crystal	space group	case	theory	volume [Å³/atom]	expt.
RhV$_8$	No. 139	-	r2SCAN	13.2	-
LiGaSe2	P3m1	-	PET-OMat-S (machine-learned potential)	24.2	LiGaSe2 (Pna21): volume = 22.98 Å³/atom (diffraction)
ordered In$_{0.5}$Ga$_{0.5}$N	No. 156	-1% uniaxial strain parallel to [0001]	HSE06	13.3	-
Al$_3$B$_4$N$_7$	No. 160	pressurized to 2.5 GPa	PBEsol	7.8	-
LaCuZnGa2	I-4m2	-	HSE06	19.3	-
Nb2Mn3Sn	R-3m	-	r2SCAN+rVV10	15.5	-
ordered Li$_{0.5}$Na$_{0.5}$Al$_{0.5}$Ga$_{0.5}$S$_2$	No. 82	-	r2SCAN	21.5	-
ordered Zr$_{0.5}$Ti$_{1.5}$ZnN	No. 6	-	r2SCAN+rVV10	13.6	-
NbScW$_4$	No. 216	-	r2SCAN	17.8	-
ScInSe2	P63/mmc	-2% biaxial strain in the (0001) plane	PBEsol	23.4	-
AcK$_2$SbSe$_4$	No. 10	-	PET-OMat-S (machine-learned potential)	32.8	-
two-layer pseudowollastonite (CaO$_3$Si)	-	-	r2SCAN	13.2	volume = 13.27 Å³/atom (diffraction)